First-principles data

| Formula | Space group | System | Theory | Remark | Net magnetic moment [μB per atom] | experimental value |
|---|---|---|---|---|---|---|
| La3MnFeSb3O14 | R-3m | - | DFT-r2SCAN | - | 0.41 | - |
| Sc3CoAg2 | P4/mmm | - | MGGAC | - | 0.09 | - |
| Cu3Co4Ni5 | Pmm2 | pressure: 5 GPa | AM05 | - | 0.77 | - |
| Ca2Co2N3 | C2/m | pressure: 20 GPa | DFT-HSE06 | doubtful: a missing or small moment may come from starting with too little spin, or none | 0.00 | - |
| Pb3MnBi2O9 | P-3m1 | - | DFT-HSE06 | - | 0.22 | - |
| Ti3MoRu3Co | P4mm | (100) plane strained biaxially by +2% | DFT (LDA) | - | 0.14 | - |
| Co2PtPd | P4/mmm | ↑↓↑↓ spin stacking of (100) planes | DFT-PBEsol | - | 0.00 | - |
| ZrCr2MnO8 | Cm | in the TiCr2MnO8 lattice | DFT-PBEsol | - | 0.58 | - |
| CoIn2TiO6 | R3 | under biaxial strain of +2.25% in the (0001) plane, other dimensions fixed | DFT-HSE06 | - | 0.30 | - |
| Pt3Ni4Si | P4/mmm | pressure: 9 GPa | GAM | - | 0.29 | - |
| γ-MnO2 | C2/m | - | HISS | not the ground state | 1.00 | - |
| Mn2HfTeO8 | Cmmm | spins alternating (001) planes | ωB97X | - | 0.00 | - |
| MgVN2 | R-3m | FM | v2-sregTM | - | 0.19 | - |
| NpP | P-6m2 | - | LDA (VWN) | - | 1.90 | - |
| PuPt | R-3m | - | DFT-HSE06 | not the ground state | 2.65 | PuPt (CrB type, Cmcm): saturation moment per atom = 0.1 μB (approximate, magnetization) |
| Heusler Co2MnGa | Fm-3m | -0.8% uniaxial strain along [110] | PBEsol+SOC | - | 1.02 | unstrained Co2MnGa (L21 full Heusler (Cu2MnAl type), Fm-3m): saturation moment per atom = 1.012 μB (magnetometry) |
| Hf2TaMn3 | R-3m | - | HSE03 | - | 1.32 | - |
| Hf2VS4Se2 | P3m1 | on the lattice of Mo2VS4Se2 | rev-vdW-DF2 | - | 0.09 | - |
| VCl3 | - | freestanding sheet, in the TiCl3 lattice | r2SCAN+rVV10 | - | 0.50 | - |
| Rb2CuCrCl6 | P-3m1 | spins up-up-down | LDA (VWN)+U | - | 0.10 | - |
| VMnFe4 | F-43m | in the VMoFe4 lattice | DFT-r2SCAN | doubtful | 1.91 | - |
| MnCrF6 | R-3 | on the lattice of CdCrF6 | DFT-HSE06 | - | 0.88 | - |
| MoFe2Ge | Ama2 | - | DFT-PBEsol | - | 0.84 | - |
| Mn4CoPtNi4 | P4/m | - | DFT-HSE06 | not the ground state | 2.04 | - |